DFT results

1. YAuCuIn [F-43m], (110) surface, 9.5 Å film: rMS-RPBEl electronic density of states near the Fermi level (within about 0.2 eV) 0.567 states/eV per atom
2. TaZn3 [P4/mmm], Ga substituting for Zn (next to 4 Ta and 8 Zn), 1 in 24: r²SCAN electronic density of states near the Fermi level (within about 0.4 eV) 0.257 states/eV per atom
3. Sn$_{5}$Ga$_{3}$Ba$_{2}$ [P$\bar{4}$m2], neutral Sn vacancy (V$_{\mathrm{Sn}}$) (site 3 of 4), supercell of 30 atoms: r²SCAN+SOC electronic density of states near the Fermi level (within about 0.4 eV) 0.404 states/eV per atom
4. (11$\bar{2}$0) W$_{3}$TaN$_{4}$ surface [P$\bar{6}$m2], 7.2 Å thick layer: HSE electronic density of states near the Fermi level (within about 0.2 eV) 0.291 states/eV per atom
5. AlAgAu$_{2}$Te$_{4}$ [I$\bar{4}$2m], neutral Te vacancy (V$_{\mathrm{Te}}$), 32-atom simulation cell, with respect to the elemental phases: r²SCAN formation energy 1.27 eV
6. tetragonal CdCu$_{2}$GeSe$_{4}$: HSE (remark: doubtful) computed largest spacing between adjacent energy levels near the Fermi level 0.848 eV; vs expt.: band gap 1.2 eV (tetragonal stannite, single crystal, 300 K, optical absorption)
7. ordered Ga$_{0.25}$Al$_{0.75}$As$_{0.75}$Sb$_{0.25}$ [Amm2]: r²SCAN+SOC (remark: doubtful: it includes the strain energy of another functional's geometry) E$_{f}$ -0.46 eV per atom
8. BaTeS$_{3}$ [Pnma]: HSE computed band gap 2.77 eV
9. Na6AsPS8 [Pm]: HSE cell volume per atom 26.6 A^3/atom
10. CaBa$_{2}$B$_{2}$Se$_{3}$S$_{3}$ [P1]: HSE mean nearest-neighbour distance of Se 1.955 Å
11. (101) AgNi$_{2}$La$_{2}$ surface [P4/mbm], 10.1 Å thick layer: HSE (remark: doubtful: it includes the strain energy of another functional's geometry) specific surface energy 1.07 J/m²
12. Co$_{7}$Ti$_{4}$Ge$_{6}$ [Im$\bar{3}$m], Ga substituting for Ge (Ga$_{\mathrm{Ge}}$), site fraction 1/12: r²SCAN+rVV10 (remark: doubtful: it includes the strain energy of another functional's geometry) substitutional energy 0.10 eV
13. Ca$_{5}$Ge$_{3}$ [I4/mcm], Sb substituting for Ge (Sb$_{\mathrm{Ge}}$) (8-fold site), site fraction 1/12: GGA-PBEsol electronic density of states near the Fermi level (within about 0.4 eV) 0.401 states/eV per atom
14. L12 NbRu3 [Pm-3m], Co substituting for Nb, 1 in 8: r²SCAN length of lattice vector a 3.857 Å, avg. dopant–NN distance (12 neighbors) 2.645 Å, per-atom volume change ΔV/V$_{0}$ -1.131 %
15. Rh2Al5 [P63/mmc]: WC electronic density of states near the Fermi level (within about 0.4 eV) 0.175 states/eV per atom
16. (110) GaZn$_{2}$Sc$_{3}$ surface [P4/mmm], 4.7 Å thick layer: HSEsol electronic density of states near the Fermi level (within about 0.2 eV) 0.790 states/eV per atom
17. Mo$_{3}$TaS$_{7}$Te [P3m1], neutral Mo self-interstitial (Mo$_{\mathrm{i}}$), supercell of 36 atoms: rev-vdW-DF2 electronic density of states near the Fermi level (within about 0.4 eV) 0.278 states/eV per atom
18. GaAlPt$_{3}$Ag [Pmc2$_{1}$]: r²SCAN cell volume per atom 15.1 A^3/atom
19. RuO2 [P42/mnm], S substituting for O, 1 in 16: GGA-PBEsol substitutional energy 2.40 eV
20. (010) GaIrYLa surface [Amm2], 10.4 Å thick layer: GGA-PBEsol computed band gap 0.00 eV
21. VCrRbCl$_{6}$, (11$\bar{2}$0)-cut slab, ~9 Å thick, outermost Cl replaced by I: GGA-PBEsol magnetic moment 0.67 μ_B/atom
22. ZrRb$_{2}$F$_{6}$ [P$\bar{3}$m1], O substituting for F (O$_{\mathrm{F}}$), site fraction 1/18: r²SCAN substitutional energy 4.06 eV
23. CuSbTe [Pnma]: r²SCAN bulk elastic modulus 52 GPa
24. (10$\bar{1}$0) Al$_{2}$Co$_{3}$Mo$_{3}$ surface [R32], 6.0 Å thick layer: HSE work function Φ 4.51 eV
25. CaHI [P4/nmm]: HSE06+D3 computed band gap 4.37 eV
26. SrLaAuSTe2 [Cmcm]: GGA-PBEsol (remark: doubtful: two programs disagree under PBEsol) conduction-band effective mass 0.43 m_0
27. (11$\bar{2}$0) In$_{4}$CdAs$_{4}$Se surface [R3m], 4.3 Å thick layer: HSE valence band maximum below the vacuum level 5.57 eV
28. AuCu2SiS4 [I-42m]: GGA-PBEsol E$_{f}$ -0.37 eV per atom
29. NiZrHf$_{2}$ [P4/mmm]: r²SCAN electronic density of states near the Fermi level (within about 0.4 eV) 0.923 states/eV per atom
30. Sn$_{3}$AuBa [I4mm], Cd substituting for Au (Cd$_{\mathrm{Au}}$), site fraction 1/5: r²SCAN+SOC electronic density of states near the Fermi level (within about 0.4 eV) 0.301 states/eV per atom
31. PtPd14Bi [Amm2], neutral Pd vacancy (site 5 of 7), 32-atom cell: HSE electronic density of states near the Fermi level (within about 0.4 eV) 1.035 states/eV per atom
32. ScAlN2 [P3m1], (11-20) surface, 8.3 Å film: HSE12 electron affinity (EA) 1.66 eV